Simulation summary

formula; symmetry; method; ΔH_f [eV/atom]; measured
tetragonal Ca2YGaO; P4/mmm; r2SCAN; -1.6; -
tetragonal CaC2; I4/mmm; r2SCAN; -0.1; formation enthalpy -62.7 kJ/mol (298 K)
NaUO2Cl2; Amm2; r2SCAN+U; -2.7; -
monoclinic Zr2AlGe; P21/m; r2SCAN; -0.8; -
tetragonal CoPt; P4/nmm; r2SCAN; -0.1; CoPt (P4/mmm): formation enthalpy -25 kJ/mol (thermochemical compilation)
tetragonal NiIr4ZnGa2; P4/mmm; r2SCAN; -0.3; -
tetragonal La5PtCu2; I4/mcm; r2SCAN; -0.4; -
orthorhombic Sc4Hf2Zr; Immm; r2SCAN; 0.0; -
orthorhombic Y3MgRh2; Ibam; r2SCAN; -0.6; -
cubic Cs3(NH3)4F3; I-43d; r2SCAN; -1.0; -
monoclinic Y2Ni3Si2; C2/m; r2SCAN; -0.7; -
orthorhombic Ba6Ag2In; Immm; r2SCAN; -0.3; -
rhombohedral HgGa2I2; R-3m; r2SCAN+rVV10; -0.2; -
cubic Ba2YMnO6; Fm-3m; r2SCAN+U; -2.8; -
C10H16ClN3O3; P-1; r2SCAN+rVV10; -0.3; -
CuIn2S4; Fd-3m; r2SCAN; -0.6; -
tetragonal Y2HfP3; I4/mmm; r2SCAN; -1.7; -
tetragonal Cu6TiMoSe8; P-42m; r2SCAN; -0.5; -
triclinic Mg13Pt2; P-1; r2SCAN; -0.3; -
orthorhombic BaCa4Rh2; Ima2; r2SCAN; -0.2; -
LaMgZr2; P4mm; r2SCAN; 0.0; -
orthorhombic La3Rh; Pnma; r2SCAN; -0.5; -
orthorhombic Cs4Zn2PbSn; Amm2; r2SCAN; -0.2; -
tetragonal Fe3Rh4Ge; P4/mmm; r2SCAN; -0.3; -